Calculated properties

| crystal | space group | system | functional | remark | result | experiment |
|---|---|---|---|---|---|---|
| Br2 Cl4 K2 Os1 | Imm2, no. 44 | pressurized to 1.5 GPa | PBE | - | electronic DOS in a window of about ±0.2 eV centered on the Fermi energy 0.546 states/eV per atom; spin polarization near the Fermi level -99.32 %; highest spin magnetic moment among all atomic sites 1.396 μB | - |
| ordered Hf0.25Ti0.75O2 | Immm, no. 71 | - | PBEsol | - | atomic volume 11 A^3/atom | - |
| ordered Zr0.5Ti0.5O2 | Cmmm, no. 65 | [100]–[010] shear strain: +4.5% | B3LYP | - | calculated direct band gap 4.114 eV | unstrained Zr0.5Ti0.5O2 (alloy, Pbcn): band gap 3.65 eV (diffuse reflectance at room temperature) |
| ordered CdSe0.5Te0.5 | R3m, no. 160 | - | revTPSS | - | calculated band gap 0.4 eV | - |
| Mn1 O8 Sr3 V1 | R3m, no. 160 | - | PBEsol | - | me* 1.80 m0 | - |
| InAl2N3 | Cc | - | PBE | - | reciprocal of the direction-averaged inverse hole effective mass 0.727 m0 | - |
| Al1 N1 | - | +0.8% [0001] uniaxial strain | PBE | - | reciprocal of the direction-averaged inverse hole effective mass 0.689 m0; E_strain 0.561 meV/atom; tension-positive uniaxial stress 2.537 GPa | - |
| α-B | - | - | r2SCAN | - | reciprocal of the direction-averaged inverse hole effective mass 0.263 m0 | B (β-rhombohedral, R-3m): hole mass 1.8 m_e |
| ordered PbS0.5Se0.5 | Amm2, no. 38 | - | LDA | - | me* 0.12 m0 | - |
| Cl4 Hf1 | P2/c, no. 13 | +0.75% (001) biaxial strain | PBE+D3(BJ) | - | atomic volume 28 A^3/atom | unstrained Cl4 Hf1 (P2/c): volume 27.35 Å³/atom (diffraction) |
| Al3 Cu1 | P4/mmm, no. 123 | - | EAM (force field) | - | bulk modulus K 95 GPa | - |
| Ge1 O6 Sn1 Zn2 | R3, no. 146 | - | PBEsol | doubtful: it includes the strain energy of another functional's geometry | enthalpy of formation -1.6 eV/atom | - |
| Fe1 Ni2 O6 Rb5 | I-42d, no. 122 | - | PBE+U | - | lattice parameter a 8.682 Å; lattice parameter c 14.85 Å | - |
| Cr1 Nb1 O4 | Cmmm, no. 65 | - | PET-OMat-S (machine-learned potential) | without LO-TO splitting | highest-frequency Γ mode without LO–TO splitting 761 cm^-1 | - |
| ordered Ga0.5Al0.5P | R3m, no. 160 | - | SevenNet-0 (machine-learned potential) | - | atomic volume 21 A^3/atom | - |
| Fe2PtNi | Pmmm | - | PBEsol | - | electronic DOS in a window of about ±0.2 eV centered on the Fermi energy 0.631 states/eV per atom; mean carrier speed at the Fermi energy 4.089 10⁵ m/s; spin polarization near the Fermi level -41.43 %; highest spin magnetic moment among all atomic sites 2.688 μB | - |